Calculated properties

At the PBE+D3 level, an In substitutional on Al (In$_\text{Al}$) in 3C-aluminium nitride (1 out of 27) shows a calculated largest energy gap near the Fermi level of 3.206 eV and a calculated energy gap between occupied and unoccupied states of 3.206 eV. As measured, undoped AlN (zinc blende, F-43m) has a band gap of 5.34 eV (indirect). At the SevenNet-0 (machine-learned potential) level, frankdicksonite (barium difluoride) shows a V/N of 20.6 Å³ per atom. Measurements on BaF2 (Fm-3m) find a volume of 19.86 Å³/atom (diffraction). According to DFT-PBEsol, the vacancy-ordered double perovskite cesium chlorostannate(111) surface (space group Fm$\bar{3}$m) (d$_{slab}$ = 17.9 Å) has a nearest-neighbor distance averaged over all atoms of 2.708 Å, a z$_{max}$ − z$_{min}$ of the slab's atomic positions of 14.77 Å and a minimum interatomic distance of 2.442 Å. At the DFT-PBEsol level, a Zr substitutional on Nb (Zr$_\text{Nb}$) in Nb$_{3}$Ir (space group Pm$\bar{3}$n) (1 out of 24) shows a ΔE$_{sub}$ of -0.03 eV. At the DFT-PBEsol level, the ordered ZrSi$_{0.5}$Ge$_{0.5}$(010) surface (space group Pmn2$_{1}$) (d$_{slab}$ = 21.0 Å) shows a calculated band gap of 0.00 eV. According to DFT-PBEsol, a Ta substitutional on Zr (Ta$_\text{Zr}$) (next to 6 N) in Zr$_{3}$CN$_{2}$ (space group P$\bar{3}$m1) (1 out of 12) has an electronic density of states near the Fermi level (within about 0.4 eV) of 0.299 states/eV per atom. At the DFT-r2SCAN level, a neutral Ti-on-Zr antisite (Ti$_\text{Zr}$) in ZrTiN (space group Pmn2$_{1}$) (24-atom supercell, referenced to the pure elements) shows a defect formation energy of 0.00 eV. According to DFT (LDA), a neutral Si vacancy (V$_\text{Si}$) (site 5 of 5) in SnSi$_{5}$ (space group P31m) (cell size N$_{atoms}$ = 36) (remark: doubtful) has a total magnetization of the cell of 0.239 Bohr magnetons and a largest on-site spin moment of 0.069 Bohr magnetons.